First-principles data

| Crystal | Space group | System | Theory | Remark | VBM depth below vacuum [eV] | expt. |
|---|---|---|---|---|---|---|
| BC2N | P2221 | (110) surface, 10.2 Å film | DFT-PBE | - | 5.46 | - |
| monoclinic InTe(010) slab | C2/m, #12 | 8.9 Å thin film | PBE+D3(BJ) | - | 4.95 | - |
| SnPbSSe | - | neutral Sn-on-Pb antisite in a sheet, 36-atom cell | DFT-PBE | doubtful | 4.51 | - |
| rhombohedral Cl2Zn | R-3m, #166 | freestanding sheet, 4 ML | RPBE+D3+U | - | 7.89 | - |
| orthorhombic Ge2SSe | Pmc2_1, #26 | freestanding sheet, 4 ML | rev-vdW-DF2 | doubtful | 4.47 | Ge2SSe (alloy, Pnma): ionisation energy 5.6 eV (XPS) |
| MgO(110) slab | - | 9.0 Å thin film | HSEsol | - | 5.83 | MgO (Fm-3m): ionisation energy 9.1 eV (UPS) |
| tetragonal CaO4W(001) slab | - | 8.6 Å thin film | HSE06@PBE | - | 8.84 | - |
| hexagonal-diamond Ge(10-10) slab | P6_3/mmc, #194 | 10.4 Å layer with hydrogen surface passivation | hybrid DFT (HSE06) | - | 4.69 | - |
| orthorhombic AsGa2P(100) slab | Pmn2_1, #31 | 3.9 Å thin film | revPBE+D3 | - | 5.21 | - |
| monoclinic CdCl4Hg | C2/m, #12 | freestanding sheet, 2 ML | r2SCAN+D3(BJ) | - | 8.00 | - |
| GaN(10-10) slab | - | 5.5 Å thin film | DFT-PBEsol | - | 5.79 | GaN (P63mc): ionisation energy 7.5 eV (p-type; sum of electron affinity and band gap) |
| rhombohedral perovskite AlBiO3(11-20) slab | - | 8.1 Å thin film | HSE06@PBE | - | 6.22 | - |
| monoclinic GeO4Si(010) slab | Pc, #7 | 7.1 Å thin film | DFT-PBEsol | - | 7.96 | - |
| trigonal Li2N2Sn(10-11) slab | P-3m1, #164 | 10.1 Å thin film | DFT-PBE | - | 3.89 | - |
| Hf2S6Zr | - | freestanding sheet | hybrid DFT (HSE06) | - | 6.90 | - |
| BN | P-6m2 | sheet, 3 layers | DFT (LDA) | - | 6.07 | - |
| Sb2S3 | R-3m | sheet, 3 layers | PBE+D3(BJ) | - | 5.51 | - |
| tetradymite-type Sb2SeTe2 | R-3m | sheet, 2 layers | PBE+D3(BJ) | - | 4.71 | - |
| GaInSeTe | - | freestanding sheet | DFT-PBE | doubtful | 5.07 | - |
| chalcopyrite As2MgSi(110) slab | - | 10.5 Å thin film | DFT (LDA) | - | 5.37 | - |
| orthorhombic Ge5Si(100) slab | Imm2, #44 | 4.0 Å layer with hydrogen surface passivation | PBE0@PBE | - | 5.75 | - |
| CdSe | - | (10-10) surface slab, ca. 8 Å thick, outermost selenium exchanged for sulfur | SCAN | - | 6.23 | - |
| AsGa | - | (110) surface slab, ca. 10 Å thick, outermost arsenic exchanged for phosphorus | DFT (LDA) | - | 5.31 | - |
| tetragonal AgIO4(110) slab | I-42m, #121 | 3.7 Å thin film | DFT-PBEsol | - | 7.16 | - |